Simulation summary

| crystal | space group | case | theory | remark | result | observed |
|---|---|---|---|---|---|---|
| BC2N | P2221 | at 6 GPa | vdW-DF2 | - | calculated minimum direct band gap 2.650 eV | - |
| orthorhombic CsPbBr3 | Pnma | -1% uniaxial strain along [100] | r²SCAN | - | hole effective mass (harmonic mean over directions) 1.553 mₑ; ΔE vs. the undeformed cell 0.191 meV atom⁻¹; uniaxial stress (tension positive) -0.136 GPa | unstrained CsPbBr3 (Pnma): hole mass = 0.24 m_e (single crystal, angle-resolved photoelectron spectroscopy) |
| MnRbSb | No. 129 | (001)-plane biaxial strain: +3% | TASK | doubtful | me* 0.41 mₑ | - |
| NiMnCoS4 | No. 74 | - | PBE | - | formation enthalpy -0.5 eV/atom | - |
| CGSe | No. 194 | (0001)-plane biaxial strain: -3% | PBEsol | - | unit-cell parameter a 3.675 Å; c lattice constant 14.63 Å; mass density 5.651 g/cm3; mean nearest-neighbour distance 2.322 Å; shortest bond length from Ga to its first coordination sphere 2.549 Å; maximum distance from Ga to its first-shell neighbors 2.549 Å | unstrained CuGaSe2 (chalcopyrite, I-42d): density = 5.56 g/cm³ |
| Ti3C2Si | P63/mmc | - | CHGNet 0.3.0 (machine-learned potential) | - | volume 12 Å3/atom | volume = 12.06 Å³/atom (diffraction) |
| Sn4S7Se | No. 160 | - | PBE+D3 | - | me* 0.43 mₑ | - |
| Bi2Mg3S2Cl8 | No. 12 | - | r²SCAN+rVV10 | - | formation enthalpy -1.4 eV/atom | - |
| SiSn | No. 187 | - | PBEsol | - | elastic stiffness constant C44 27.42 GPa; isotropic Poisson ratio (VRH) 0.251; empirical-model Hv 5.548 GPa; longitudinal wave velocity of the polycrystalline aggregate 4.933 km/s; polycrystalline shear wave velocity 2.844 km/s; Debye temperature ΘD from the average sound velocity 314.1 K | - |
| RuPt3GeSi3 | Pm | - | PBE | - | formation enthalpy -0.6 eV/atom | - |
| Ga2Al2NP3 | No. 160 | P = 6 GPa | GFN1-xTB (tight binding) | - | volume 18 Å3/atom | - |
| ZrSnCl6 | P-31m | - | optB88-vdW | without LO-TO splitting | highest phonon wavenumber at q = 0 (without LO–TO splitting) 327 cm^-1 | - |
| SiGe | P3m1 | +0.8% biaxial strain in the (0001) plane | GFN1-xTB (tight binding) | - | ΔE vs. the undeformed cell 1.464 meV atom⁻¹; mean in-plane stress σ∥ (positive = tensile) 1.256 GPa | - |
| Bi2CuNi5 | No. 38 | - | PBE | - | mass density 10.98 g/cm3; mean nearest-neighbour distance 2.563 Å; unit-cell parameter a 4.249 Å; b-axis length 5.531 Å; average of the 12 shortest interatomic distances from the Bi site 2.806 Å | - |
| Ni2Pt2GeSi3 | No. 6 | - | PET-OMat-S (machine-learned potential) | - | volume 14 Å3/atom | - |
| wurtzite cadmium(II) sulfide | - | (10-10)-plane biaxial strain: +2% | HSE06@PBE | - | calculated minimum direct band gap 1.963 eV | unstrained CdS (P63mc): band gap = 2.5 eV (298 K) |
| NbLaBa2O6 | No. 123 | P = 7.5 GPa | r²SCAN | - | unit-cell parameter a 4.288 Å; c lattice constant 8.588 Å; mass density 6.337 g/cm3; mean nearest-neighbour distance 2.243 Å; average of the 6 shortest interatomic distances from the La site 2.232 Å | - |
| Ta3HfO8 | No. 47 | -4.5% [010] uniaxial strain | PBEsol | - | maximum distance from O to its first-shell neighbors 2.095 Å; mean strain normal to the load axis 1.284 % | - |
| Ga5AlAs6 | Cm | - | revPBE+D3 | doubtful: it includes the strain energy of another functional's geometry | formation enthalpy -0.4 eV/atom | - |
| Mn2Fe2Nb2O9 | P-3c1 | - | r²SCAN | - | maximum atom-resolved spin moment 4.490 μ_B | - |
| SnSiO4 | F-43m | - | RPBE | - | me* 0.48 mₑ | - |
| Hf3CN2 | P21/m | +2% biaxial strain in the (001) plane, other dimensions held | BLYP | - | mean density of states in a window of roughly ±0.4 eV centred on EF 0.265 states/eV per atom | - |
| zinc-blende indium monoantimonide | No. 216 | -1.2% [111] uniaxial strain | r²SCAN | - | volume 35 Å3/atom | unstrained InSb (F-43m): volume = 33.85 Å³/atom (diffraction) |
| 4H-zinc(II) sulfide | No. 186 | (0001)-plane biaxial strain: +0.8% | PBEsol | - | static k value 9 | unstrained ZnS (phase not stated): static permittivity = 8.4 (radar frequency) |